First-principles data

1. In3AsSb2 (P-3m1), neutral In interstitial, 24-atom cell: PBEsol density of states within about 0.4 eV of the Fermi energy 0.366 states/eV per atom
2. CoCuInSb (Pmn21), Mg substituting for In, 1 in 8: r2SCAN density of states within about 0.4 eV of the Fermi energy 0.559 states/eV per atom
3. orthorhombic ThWB4 (Cmmm), Y_Th, substitution level 1/4: PBEsol density of states within about 0.4 eV of the Fermi energy 0.282 states/eV per atom
4. L12 yttrium trialuminide: PBE density of states within about 0.4 eV of the Fermi energy 0.321 states/eV per atom
5. cubic dititanium carbide (Ti2C) (Fd-3m), V_C (q = 0), simulation box of 24 atoms: r2SCAN density of states within about 0.4 eV of the Fermi energy 0.673 states/eV per atom
6. monoclinic Ta2NbAl9 (C2/m): LDA density of states within about 0.4 eV of the Fermi energy 0.163 states/eV per atom
7. fluorite-type lutetium dihydride, V_Lu (q = 0), simulation box of 24 atoms: r2SCAN density of states within about 0.4 eV of the Fermi energy 0.174 states/eV per atom
8. fcc aluminum: PBEsol density of states within about 0.4 eV of the Fermi energy 0.408 states/eV per atom, arithmetic mean of the Voigt and Reuss shear moduli 29.74 GPa, Hill-averaged Young's modulus 79.54 GPa, C11 112.8 GPa, C12 65.91 GPa, C44 34.84 GPa; vs measured: shear modulus = 26.2 GPa (fcc), Young's modulus = 70 GPa (fcc), C11 = 108.2 GPa (single crystal, 293 K, isothermal), C12 = 62.2 GPa (single crystal, 293 K, isothermal), C44 = 28.3 GPa (at room temperature, on a single crystal)